First-principles data

CuI (Pnma) was studied in HSE06+D3, where its computed minimum direct band gap equals 2.71 eV, its computed band gap in the presence of spin-orbit coupling equals 2.52 eV, its theoretical density equals 6.32 g/cc and its E_compound − E_competing phases equals 21 meV atom⁻¹. In the lab, CuI (F-43m) shows a band gap of 3.12 eV. In the lab, CuI (marshite, F-43m) shows a density of 5.62 g/cm³ (298 K). In the lab, CuI (γ, F-43m) shows a band gap of 3.1 eV (direct).

BeO (P63/mmc) was studied in r2SCAN+rVV10, where its computed minimum direct band gap equals 7.12 eV. Experiment gives BeO (wurtzite, P63mc) a band gap of 10.6 eV.

Cs2Zn2O3 (C2/m) was studied in DFT-HSE06, where its computed minimum direct band gap equals 2.80 eV, its computed band gap in the presence of spin-orbit coupling equals 2.80 eV, its theoretical density equals 3.93 g/cc and its E_compound − E_competing phases equals 109 meV atom⁻¹.

Within DFT-HSE06, Ca3Pb4Se7 (R3) is found to have a computed minimum direct band gap of 2.17 eV.